First-principles data

According to PBEsol, trigonal Fe2Si (P-3m1, #164) (sheared by +1.5% between the [0001] and [11-20] axes) has a nearest-neighbor distance averaged over all atoms of 2.353 Å, a shortest center-to-vertex distance in the Si coordination polyhedron of 2.336 Å and a distance from Si to its farthest first-shell neighbor of 2.413 Å. At the PET-OMat-S (machine-learned potential) level, tetragonal SrCdAgSn2 (I-4m2, #119) shows a heat of formation of -0.4 eV/atom. At the MACE-MPA-0+D3(BJ) (machine-learned potential) level, rhombohedral CsPbBr3 (R-3c, #167) (-1.5% (0001) biaxial strain) shows an atomic volume of 40 Å³/atom. In experiments on unstrained CsPbBr3 (Pnma), the volume is 39.83 Å³/atom (diffraction). According to optPBE-vdW, triclinic ordered MgAu2Se0.5S3.5 (P1, #1) has a computed electronic band gap of 0.7 eV. According to LDA, Al2B3P4As (R3m) has a m_e* of 0.38 m_e. According to r2SCAN, tetragonal NaLiMgS2 (I-4m2, #119) has a m_e* of 0.30 m_e. According to HSE06+BSE, tetragonal GaAl2N3 (I-4m2, #119) (3 GPa) has a refractive index at λ = 589 nm from the Bethe–Salpeter equation of 2.319. Measurements on GaAl2N3 (alloy, P63mc) find a refractive index of 2.174 (film, in the basal plane, prism coupling at 632.8 nm). At the PBEsol+D3(BJ) level, triclinic In3Ga2AlP2As4 (P1, #1) shows an atomic volume of 24 Å³/atom. According to HSE06, HfCuGe (P63/mmc) has an average DOS within approximately ±0.2 eV of the Fermi level of 0.297 states/eV per atom. According to HSE12+SOC, orthorhombic Nb3TiC2N2 (Pmm2, #25) has an average DOS within approximately ±0.2 eV of the Fermi level of 0.290 states/eV per atom. At the PBEsol level, tetragonal ordered Cd0.4Hg0.4Zn0.2S (I-4m2, #119) (-1% (001) biaxial strain) shows a ΔE vs. the undeformed cell of 0.796 meV atom⁻¹ and an average in-plane normal stress (+ tensile, − compressive) of -0.541 GPa. At the HSE06 level, Pb2ZnSnSe4 (R-3m) shows an atomic volume of 26 Å³/atom. According to r2SCAN, Nb2RuMo2 (I4/mmm) has a bulk resistivity at room temperature of 29 uOhm cm. At the PET-MAD-S 1.6+D3(BJ) (machine-learned potential) level, trigonal In3Ga3P4As2 (P3m1, #156) shows a G_Hill of 35.93 GPa, a VRH-averaged elastic modulus E of 91.90 GPa, an elastic tensor component C11 of 118.2 GPa, an elastic tensor component C12 of 48.75 GPa, an elastic tensor component C13 of 34.08 GPa and an elastic tensor component C33 of 154.7 GPa. According to PET-OMAD-S (machine-learned potential), Ti3Ge (Pm-3m) has a bulk modulus of 117 GPa. At the r2SCAN-L level, rhombohedral ordered Ba0.5Sr0.5F (R-3m, #166) shows an atomic volume of 28 Å³/atom. At the BEEF-vdW level, monoclinic MgGa2Se2Te2 (C2, #5) (+2% biaxial strain in (100), no Poisson relaxation) shows a ΔE vs. the undeformed cell of 4.376 meV atom⁻¹ and an average in-plane normal stress (+ tensile, − compressive) of 1.189 GPa. At the PBEsol level, Cs2MgZnSTe2 (Cm) shows a heat of formation of -1.0 eV/atom. At the PBEsol level, NiRu (P4/mmm) (on the lattice of NiPt) shows a lowest ω_opt(Γ) (< 0 if imaginary) of 163.0 cm⁻¹. At the PET-MAD-S 1.6 (machine-learned potential) level, tetragonal La3ZnSn2 (P4/mmm, #123) shows an elastic tensor component C44 of 25.40 GPa, a Poisson's ratio ν_H in the Hill approximation of 0.362, a polycrystalline P-wave velocity of 3.111 km/s, a speed of sound (shear waves, polycrystal) of 1.449 km/s and an elastic-constant Debye temperature T_D of 158.0 K. According to PBEsol+D3, tetragonal MgBeSi2As4 (I-4, #82) has a m_e* of 0.43 m_e. At the r2SCAN level, Cd2HgZnSe3S (Pmm2) shows an atomic volume of 26 Å³/atom. According to GW (G0W0@HSE06), tetragonal TaN (I41md, #109) (+2.4% biaxial strain in (001), no Poisson relaxation) has a computed lowest direct bandgap of 1.182 eV. According to HSE06, triclinic ordered Mg0.5Cd0.5Se0.5S0.5 (P1, #1) has a computed lowest direct bandgap of 2.419 eV.